Calculated properties

PBEsol run on SiTe2, sheet finished: work function Φ = 4.81 eV
PBE+D3(BJ) run on MoSeS (Pm), periodic 1/1 multilayer finished: calculated bandgap energy = 0.70 eV; vs expt.: MoSeS (Janus 1H monolayer, P3m1): optical gap 1.75 eV (monolayer, 77 K, photoluminescence)